Q: What does GGA-PBEsol give for Y3ZrO (Pm-3m)?
A: The cell volume per atom is 21.8 Å³ per atom.

Q: What does SevenNet-0 (machine-learned potential) give for Y2SeOF2 (P4mm)?
A: The cell volume per atom is 16.1 Å³ per atom.

Task: estimate the PET-MAD-S 1.6 (machine-learned potential) result for Fr4AuBr3 (Cmmm).
Answer: cell volume per atom 49.3 Å³ per atom

Task: estimate the GGA-PBEsol result for BAl2N3 (Cc) (ε_biax = +2% in the (100) plane).
Answer: cell volume per atom 9.1 Å³ per atom

Q: What does SG4 give for Ag4In (I4/m)?
A: The cell volume per atom is 17.5 Å³ per atom.

Task: estimate the N12 result for Sr3AsCl3 (Pm-3m).
Answer: cell volume per atom 31.4 Å³ per atom

Q: What does GGA-PBEsol give for Hg2MnZnS2Se2 (P1) (ε_biax = +1.5% in the (001) plane)?
A: The cell volume per atom is 24.2 Å³ per atom.

Q: What does HSE give for La2Al2Te (R-3m)?
A: The cell volume per atom is 28.7 Å³ per atom.

Q: What does r²SCAN give for LiAgIn2Te4 (I-4)?
A: The cell volume per atom is 33.7 Å³ per atom.

Task: estimate the r²SCAN result for LaHfNbO6 (P-31c) (ε_biax = -1% in the (0001) plane).
Answer: cell volume per atom 14.2 Å³ per atom

Task: estimate the r²SCANh result for Cs4Si2AsP3 (Cm).
Answer: cell volume per atom 34.0 Å³ per atom

Q: What does vdW-DF-cx give for palladium cobaltate delafossite?
A: The cell volume per atom is 10.2 Å³ per atom.

In experiments on CaMg2Sb2 (P-3m1), the volume is 28.51 Å³/atom (diffraction).
Q: What does BLYP give for CaMg2Sb2 (P-3m1)?
A: The cell volume per atom is 30.1 Å³ per atom.

In experiments on unstrained TiAl2 (Cmmm), the volume is 16.09 Å³/atom (diffraction).
Task: estimate the r²SCAN+D3(BJ)-ATM result for ZrGa2-type TiAl2 (ε_biax = -2% in the (100) plane).
Answer: cell volume per atom 15.1 Å³ per atom

Q: What does PET-OMAD-S (machine-learned potential) give for CdIn2SnO6 (R-3)?
A: The cell volume per atom is 13.4 Å³ per atom.

Task: estimate the HSE result for NbIr3Si4 (R3).
Answer: cell volume per atom 14.2 Å³ per atom